Calculated properties

Compound; Symmetry; System; Functional; Result; experiment
monoclinic Mg2Cd3Te5; Cm, #8; Mn on the Cd site (site 1 of 3), 1 in 9; HSE06 hybrid DFT; "calculated width of the largest electronic gap close to EF 2.121 eV; calculated energy of the lowest unoccupied state relative to the highest occupied state 2.121 eV; cell spin magnetic moment 5 μB; maximum spin magnetic moment on a single atom 4.494 μB"; Cd0.6Mg0.4Te (alloy, F-43m): band gap 2.35 eV (film, 5 K)
triclinic Ac2MnO2Se2; P-1, #2; neutral missing Ac atom, 28-atom cell; DSH; "calculated width of the largest electronic gap close to EF 1.804 eV; calculated energy of the lowest unoccupied state relative to the highest occupied state 1.804 eV; cell spin magnetic moment 1 μB; maximum spin magnetic moment on a single atom 4.357 μB"; -
rhombohedral CdB2GeO6; R-3, #148; -; evGW0@r2SCAN; "calculated width of the largest electronic gap close to EF 6.314 eV; calculated energy of the lowest unoccupied state relative to the highest occupied state 6.314 eV"; -
YAgW2O8; C2/m; neutral W vacancy (6-fold site), 24-atom cell; PBE0; "calculated width of the largest electronic gap close to EF 2.411 eV; calculated energy of the lowest unoccupied state relative to the highest occupied state 2.411 eV; cell spin magnetic moment 2 μB; maximum spin magnetic moment on a single atom 0.557 μB"; -